First-principles data

GeSi5N8 in Pm by PET-OMat-S (machine-learned potential) → E_f -0.97 eV per atom
Cd2Mg3ZnO6 in Cm by DFT-PBE → E_f -1.89 eV per atom
wurtzite BN by MACE-MPA-0+D3(BJ) (machine-learned potential) → average volume per atom 5.8 A^3/atom; vs lab value: BN (F-43m): volume = 5.91 Å³/atom (diffraction)
θ-Al2Cu in I4/mcm by DFT-PBEsol → E_f -0.18 eV per atom; vs lab value: formation enthalpy = -40.2 kJ/mol (θ)
Ti2Mo2CN3(100) surface in Imm2, t_film = 5.7 Å by DFT (LDA) (remark: doubtful: it includes the strain energy of another functional's geometry) → γ_surf 2.88 J/m²
CaCdF4 in R-3m, In substituting for Ca, 1 in 4 by DFT-PBE → unit-cell parameter a 3.901 Å, c-axis lattice parameter 19.17 Å, average distance from the dopant site to its 8 nearest neighbors 2.352 Å, volume change per atom 0.946 %
CdAl in R-3m by PBE+D3 → E_f 0.11 eV per atom
HfZrRu2Sb2(11-20) surface in R3m, t_film = 4.4 Å by DFT-PBEsol → average distance from each atom to its closest neighbor 2.483 Å, geometric slab thickness excluding atomic radii 2.518 Å, minimum nearest-neighbour distance 2.371 Å
Co2AlFe in P4/mmm by PW91 → near-Fermi-level density of states (DOS, window half-width ≈ 0.4 eV) 0.506 states/eV per atom, near-EF spin polarization -0.90 %, maximum site-projected spin moment 2.748 μ_B; vs lab value: CoFe0.5Al0.5 (Pm-3m): ordered moment = 2.68 μB (film, 10 nm, for Fe, 300 K, XMCD sum rules)
InGa2AlO6 in R3 by DFT-PBEsol → θD from the mean sound velocity 586.1 K
NaBeSb in P63/mmc, boron replacing beryllium, (0001)-oriented, in-plane biaxial strain of -1.6%, 1 of 8 sites doped by DFT-PBEsol → unit-cell parameter a 4.074 Å, c-axis lattice parameter 9.286 Å, average distance from the dopant site to its 3 nearest neighbors 2.277 Å, volume change per atom 0.656 %
WTiO4 in Imm2, scandium replacing titanium, sublattice concentration 1/4 by DFT-PBEsol → near-Fermi-level density of states (DOS, window half-width ≈ 0.4 eV) 0.292 states/eV per atom
Cd2Al4Se5S3 in Cm by DFT (LDA) → average distance between S and its 4 nearest neighbours 2.450 Å, average distance between Se and its 4 nearest neighbours 2.539 Å
zinc-blende CdTe in F-43m by HSE06@PBE → theoretical electronic band gap 1.55 eV; vs lab value: band gap = 1.44 eV (298 K)
In2ScAlO6 in P-6m2, neutral scandium vacancy, pure-element reservoirs, 40-atom supercell by PW91 (remark: doubtful: it includes the strain energy of another functional's geometry) → defect formation energy 12.95 eV
HfPtSi2 in Pmn21 by DFT-PBEsol → near-Fermi-level density of states (DOS, window half-width ≈ 0.4 eV) 0.336 states/eV per atom
Zr3Ga2(100) surface in P4/mbm, t_film = 7.3 Å by DFT (LDA) → near-Fermi-level density of states (DOS, window half-width ≈ 0.2 eV) 1.431 states/eV per atom
Ga7AsP3Sb3 in R3 by PET-OMAD-S (machine-learned potential) → average volume per atom 23.7 A^3/atom
corundum-type Ti2O3(0001) surface in R-3c, t_film = 9.3 Å by DFT-PBE → average distance from each atom to its closest neighbor 1.945 Å, geometric slab thickness excluding atomic radii 7.993 Å, minimum nearest-neighbour distance 1.832 Å
Li3As in Fm-3m, (110) surface, 6.5 Å film by PBE+D3(BJ) → ionisation energy 4.16 eV
TaNbC2(11-20) surface in P-6m2, t_film = 9.1 Å by DFT-PBEsol → near-Fermi-level density of states (DOS, window half-width ≈ 0.2 eV) 0.567 states/eV per atom
TaNb2C3(001) surface in Immm, t_film = 14.3 Å by DFT-PBE → near-Fermi-level density of states (DOS, window half-width ≈ 0.2 eV) 0.402 states/eV per atom
InAl2Sb3(010) surface in Imm2, t_film = 13.5 Å by PBE+D3(BJ) → electron affinity 4.01 eV
MgSnCTe(11-20) surface in R3m, t_film = 3.9 Å by PET-OMat-S (machine-learned potential) → γ_surf 0.30 J/m²